Calculated properties

## tetragonal germanium disulphide (space group I-42d, #122), -1.5% (110) biaxial strain
PET-OMAD-S (machine-learned potential) results
volume: 23.1 Å³/atom
measured: unstrained GeS2 (I-42d): volume = 22.88 Å³/atom (diffraction)